formula; space group; system; theory; result; observed
Al2PSb; P3m1; -; PET-MAD-S 1.6 (machine-learned potential); "mean lattice thermal conductivity at 300 K 31.28 W/(m K); lattice thermal conductivity across the c axis at 300 K 34.68 W/(m K); lattice thermal conductivity along the c axis at 300 K 24.47 W/(m K); mean lattice thermal conductivity at 300 K with a single isotope of each element 31.85 W/(m K)"; -
ZrSi2; Fddd; lattice fixed to that of TiSi2; DFT (r2SCAN); "density of states within about 0.2 eV of the Fermi level 0.280 states/eV per atom; Drude plasma energy (mean over directions) 5.935 eV; resistivity times mean free path, ρλ (mean over directions) 12.01 10⁻¹⁶ Ω m²"; -
sederholmite (NiSe); -; -; DFT (r2SCAN); "resistivity from phonons at 300 K (in the basal plane) 38.59 μΩ cm; resistivity from phonons at 300 K (along c) 22.41 μΩ cm; electron-phonon coupling constant λ 0.798; electrons' mean free path at 300 K 3.806 nm"; -
RuAu; P-6m2; -; DFT (PBEsol); "density 16.31 g/cm³; mean distance to the nearest neighbour 2.761 Å; lattice constant a 2.761 Å; lattice constant c 4.597 Å; mean distance from the Au site to its 12 nearest neighbours 2.779 Å"; -
SnTe; R3m; -; DFT (r2SCAN); volume 32.6 Å³ per atom; SnTe (Fm-3m): volume = 31.45 Å³/atom (diffraction)
K2HBr; P4/mmm; -; DFT (PBEsol); bulk modulus 15 GPa; -
KScO2; R-3m; -; BLYP; volume 14.4 Å³ per atom; -
TaNbN; P3m1; -; rVV10; "density of states within about 0.2 eV of the Fermi level 0.450 states/eV per atom; mean Fermi velocity 5.773 10⁵ m/s"; -